In₂Ga₂TeS₃Se₂ (P1, no. 1); HISS (remark: doubtful); hole effective mass (harmonic mean over directions): 0.612 m_0
GaBiS₃ (P2₁/m, no. 11); r2SCAN (remark: doubtful); average volume per atom: 26.6 Å³/atom
Zn₂ZrY (Fm3̄m, no. 225); PBEsol; single-crystal elastic constant C44: 51.44 GPa; Drude plasma energy ħω_p averaged over directions: 3.274 eV; direction-averaged resistivity scaling figure of merit (ρ0λ): 12.85 10⁻¹⁶ Ω m²; Hill-averaged Poisson ratio: 0.328; longitudinal sound speed in the polycrystalline material: 4.493 km s⁻¹; polycrystalline shear wave velocity: 2.275 km s⁻¹
Hg₂Pb₅S₆Se (Imm2, no. 44); PBEsol (remark: doubtful); CBM effective mass: 0.69 m_0
cubic calcium fluoride, biaxial ε∥ = +2%, (110) plane; r2SCAN; lowest zone-center optical phonon frequency (negative if imaginary): 228.1 cm-1; mean phonon thermal conductivity κph at a temperature of 300 K: 8.031 W m-1 K-1; mean κ_lat of the monoisotopic crystal at T = 300 K: 8.066 W m-1 K-1; vs experiment: unstrained CaF2 (Fm-3m): thermal conductivity 10 W/(m K) (295 K)
aluminum vanadate (F4̄3m, no. 216), biaxial ε∥ = -1%, (001) plane; r2SCAN-L; strain energy: 1.270 meV per atom; average in-plane stress (σxx + σyy)/2 (tensile > 0): -0.725 GPa
yavapaiite-type BaGeP2O8 (C2/m); B1WC; calculated direct band gap: 6.415 eV
Pb₂Cu₂ScCa (P3̄m1, no. 164), biaxial ε∥ = +1%, (0001) plane; LDA; average volume per atom: 20.7 Å³/atom